First-principles data

antiperovskite InSc3C (Pm-3m) by PBEsol -> cell volume per atom 18.3 Å³/atom
GaAl3O6 (Cm) by PBEsol -> effective mass of electrons 0.36 mₑ
Fe6LuGe3Si3 (P-6m2), ferromagnetic by PBE -> average DOS within approximately ±0.4 eV of the Fermi level 0.804 states/eV per atom, spin polarization around the Fermi energy -44.01 %, highest spin moment of any atom 1.252 μ_B
indium gallium aluminum selenide InGa2AlSe6 (R3), biaxial ε_∥ = +2.4%, (0001) plane by PBEsol -> cell volume per atom 22.7 Å³/atom
PbSiCTe (R3m), external pressure of 2 GPa by RPBE (remark: doubtful: the gap is so narrow that the bands may be inverted) -> effective mass of electrons 0.30 mₑ
barium titanium tin oxide Ba3Ti2SnO9 (Pmm2) by PBE -> effective mass of electrons 1.05 mₑ
PtS2 (platinum disulphide), freestanding sheet by PBEsol (remark: without LO-TO splitting) -> maximum zone-center phonon frequency (no LO-TO splitting) 336 1/cm
defect chalcopyrite cadmium selenogallate (I-4), biaxial ε_∥ = +4.5%, (001) plane by PBEsol -> effective mass of electrons 0.13 mₑ [experiment: unstrained CdGa2Se4 (I-4): electron mass = 0.14 m_e (single crystal, 13 K, analysis of measured exciton spectra)]